Computed values

gahnite (zinc aluminate), -1.5% [111] uniaxial strain; PBEsol; mean atomic volume: 9.4 Å^3/atom; vs experiment: unstrained ZnAl2O4 (Fd-3m): volume 9.46 Å³/atom (diffraction)
Cu2Al2SeS3 in C2; r2SCAN; mean atomic volume: 19.1 Å^3/atom
VN₂S₆ in #146, (0001) biaxial strain, ε = +2.25%; r²SCAN+rVV10; DOS near E_F (about ±0.2 eV): 0.369 states/eV per atom
LiBeP in #166; LDA; hole eff. mass (directional harmonic avg.): 0.333 mₑ
V₂Ru in #123; optB86b-vdW; mean atomic volume: 13.2 Å^3/atom
CaZr2Pt3 in P4/mmm; optB88-vdW; theoretical VBM–CBM gap: 0.00 eV
LaYO3 in C2/m; r2SCAN; theoretical VBM–CBM gap: 4.39 eV
Zr₂Mg₃Ge in #25; r2SCAN (remark: without LO-TO splitting); top zone-centre optical mode: 363 cm-1
Nb₂W₅ in #166, (0001) biaxial strain, ε = +0.5%; PET-MAD-S 1.6 (machine-learned potential); ΔE vs. the undeformed cell: 0.909 meV/atom; mean in-plane normal stress in the tension-positive convention: 1.758 GPa
LuWO4 in Cmmm; HSE06; frequency of the lowest Γ-point optical mode (negative values denote imaginary frequencies): 56.71 cm-1
Y₄C₂SbP in #187, lattice fixed to that of Sc₄C₂SbP; HSE06; DOS near E_F (about ±0.2 eV): 0.255 states/eV per atom
Fr₂MoAgCl₆ in #225, lattice fixed to that of Fr₂MoAgBr₆; r2SCAN (remark: without LO-TO splitting); top zone-centre optical mode: 258 cm-1
NaLiCdO₂ in #12, (001) biaxial strain, ε = +0.75%; r2SCAN; mean atomic volume: 13.0 Å^3/atom
VMoP₂ in #44; PET-MAD-S 1.6 (machine-learned potential); mean atomic volume: 13.8 Å^3/atom
c-boron monoarsenide, +5.4% shear deformation between [110] and [001]; LDA; ΔE vs. the undeformed cell: 18.92 meV/atom; stress in shear: 8.441 GPa
KLiMgS2 in I-4m2; TM; theoretical VBM–CBM gap: 3.39 eV
Fr₂CsK₃I₆ in #12; PBEsol; low-frequency dielectric constant: 5.7
LaAuZn₂Al in #44; HSE12s; theoretical VBM–CBM gap: 0.00 eV
Zr₃MoIn₂C₂ in #156; LDA; theoretical VBM–CBM gap: 0.00 eV
Ba4CaSe5 in R-3m, on the lattice of Ba4CaTe5; HSE06; theoretical VBM–CBM gap: 3.00 eV
KBC in #194; TASK; electron effective mass m*: 0.34 mₑ
AgCuPbSiTe₄ in #82; HSE06; electron effective mass m*: 0.88 mₑ
Mn₂CoZn in #99; HSE06; mean atomic volume: 15.5 Å^3/atom
Ga₅Sn in #65; SOGGA; DOS near E_F (about ±0.2 eV): 0.426 states/eV per atom
NbCuAl in #194; PBEsol+SOC; DOS near E_F (about ±0.2 eV): 0.419 states/eV per atom
Li₂MgZnN₂ in #160, +3% shear deformation between [11-20] and [1-100]; PBEsol; low-frequency dielectric constant: 13.0
Hf2ZrTiO8 in Cmm2; DD-RSH-CAM; theoretical VBM–CBM gap: 5.52 eV
Cu₂Ga₃ in #164, +2.25% strain along the [0001] axis, no transverse cell relaxation; PBEsol (remark: without LO-TO splitting); top zone-centre optical mode: 205 cm-1
Mo₂TiS₃Se₃ in #156; r²SCAN+rVV10; elastic stiffness constant C33: 43.67 GPa; elastic stiffness constant C44: 17.21 GPa; ν (Hill average): 0.212
Mg₂RuH₆ in #225; r2SCAN; heat of formation: -0.40 eV/atom
Heusler MnCo₂Sn, +3.38% shear deformation between [110] and [001]; r2SCAN; magnetic moment: 1.30 μ_B/atom; vs experiment: unstrained MnCo2Sn (Fm-3m): saturation moment per atom 1.27 μB
CsRbSr2P2 in P4mm; HSE06; heat of formation: -0.78 eV/atom